When CaNiCl$_3$ in Pm$\bar{3}$m, cubic is calculated with PBEsol (remark: without LO-TO splitting), the top zone-centre optical mode is 310 cm^-1.

We ran PBEsol on Pt$_2$GeSi in P4/mmm, tetragonal (on the lattice of Ru2GeSi) (remark: without LO-TO splitting) and found that its top zone-centre optical mode is 372 cm^-1.

We ran PBEsol on zincblende CdS (+1.5% biaxial strain in the (001) plane) (remark: without LO-TO splitting) and found that its top zone-centre optical mode is 234 cm^-1. As measured, CdS (F-43m) has a highest zone-centre phonon of 246 cm⁻¹ (film, 4.1 nm, 100 K, in situ resonant Raman).

We ran PBEsol on BaMg$_2$Sb$_2$ in P$\bar{3}$m1, trigonal (remark: without LO-TO splitting) and found that its top zone-centre optical mode is 237 cm^-1.

We ran r²SCAN on hcp Hf (+3% shear strain between [0001] and [11-20]) (remark: without LO-TO splitting) and found that its top zone-centre optical mode is 99 cm^-1.

We ran r²SCAN on Ta$_2$NbC$_3$ in I4/mmm, tetragonal (remark: without LO-TO splitting) and found that its top zone-centre optical mode is 642 cm^-1.

We ran r²SCAN on HfZr$_3$N$_4$ in P$\bar{6}$m2, hexagonal (remark: without LO-TO splitting) and found that its top zone-centre optical mode is 634 cm^-1.

We ran PBEsol on 2H-AlAuO$_2$ (remark: without LO-TO splitting) and found that its top zone-centre optical mode is 774 cm^-1.

We ran PBE on NbIr3 in Pm-3m (remark: without LO-TO splitting) and found that its top zone-centre optical mode is 164 cm^-1.

We ran PBE on lonsdaleite Si (remark: without LO-TO splitting) and found that its top zone-centre optical mode is 498 cm^-1. As measured, it has a highest zone-centre phonon of 516 cm⁻¹ (4-layer polytype, powder, Raman at room temperature).

When MgZnTe2 in P3m1 is calculated with PET-OMat-S (machine-learned potential) (remark: without LO-TO splitting), the top zone-centre optical mode is 251 cm^-1.

When Ta$_2$WCu in P4/mmm, tetragonal is calculated with LDA (remark: without LO-TO splitting), the top zone-centre optical mode is 205 cm^-1.

When φ-AgIn$_2$ in I4/mcm, tetragonal is calculated with PBEsol (remark: without LO-TO splitting), the top zone-centre optical mode is 173 cm^-1.

We ran PBEsol on TiSiC2 in P-4m2 (remark: without LO-TO splitting) and found that its top zone-centre optical mode is 760 cm^-1.

We ran PBEsol on Ga-I (at 5 GPa) (remark: without LO-TO splitting) and found that its top zone-centre optical mode is 264 cm^-1. As measured, Ga (Cmce) at ambient pressure has a highest zone-centre phonon of 246 cm⁻¹ (Raman scattering).

We ran SevenNet-0 (machine-learned potential) on TiTaCu2 in P-6m2 (remark: without LO-TO splitting) and found that its top zone-centre optical mode is 216 cm^-1.